(001) AlSc₂N₃ surface (Immm, #71), film thickness 9.2 Å by PET-OMat-S (machine-learned potential) -> surface energy 2.43 J/m^2
SnPb₄Se₅ (I4/mmm, #139) by PET-MAD-S 1.6 (machine-learned potential) -> enthalpy of formation -0.63 eV/atom
ordered Ga₀.₂₅Al₀.₇₅N (P4̄3m, #215), substitutional C impurity at the N site, 1 in every 16 substituted by HSEsol -> calculated widest DOS gap near the Fermi level EF 3.218 eV, calculated HOMO-LUMO gap 0.000 eV, net spin magnetization integrated over the cell 1 Bohr magnetons, maximum site-projected spin moment 0.291 Bohr magnetons [measured: Ga0.25Al0.75N (alloy, wurtzite, P63mc): band gap = 5.25 eV (film, 300 K, deep-UV photoluminescence)]
YScAlInN4 (Pmm2) by LDA (remark: doubtful: the cell and its end members may not have kept one structure) -> YScIn₂N₄–YScAl₂N₄ mixing energy (Pmm2 endmembers as reference) 93.47 meV per atom
ordered AgCl₀.₂₅I₀.₇₅ (P3m1, #156), neutral Ag vacancy (site 1 of 4), 32 atoms per supercell by LDA -> calculated widest DOS gap near the Fermi level EF 0.873 eV, calculated HOMO-LUMO gap 0.000 eV
(100) Mg₃SSe₂ surface (I4̄m2, #119), film thickness 8.3 Å by r²SCAN -> EA 3.06 eV
Rb₂ClF (P4/mmm, #123) by LAK (remark: doubtful: the cell and its end members may not have kept one structure) -> RbF–RbCl mixing energy (Fm3̄m endmembers as reference) 119.7 meV per atom
PdNiCo₄Fe₆ (I4/mmm, #139) by PET-OMat-S (machine-learned potential) -> K0 171 GPa
Li₃Na₃Cl₄Br₂ (C2/m, #12) by LDA (remark: doubtful) -> reciprocal of the direction-averaged inverse hole effective mass 1.690 m_0
ordered Ga₀.₈Al₀.₂P₀.₈As₀.₂ (R3m, #160) by GGA-PBEsol (remark: without LO-TO splitting) -> highest Γ-point phonon frequency 445 cm⁻¹
PtSnS₂Se₂ (Pm, #6), neutral Pt on the S site (next to 1 Pt and 2 Sn), 24-atom simulation cell, with respect to the elemental phases by r2SCAN+rVV10 (remark: doubtful: the cell, or its vacuum, may be too small for this result) -> defect formation energy 1.12 eV
AlN (aluminum nitride), (112̄0) slab, film thickness 9.4 Å by GGA-PBE -> IP 5.82 eV [measured: AlN (P63mc): ionisation energy = 9.5 eV (air-exposed epitaxial film, unchanged after sputter and anneal, synchrotron ARUPS)]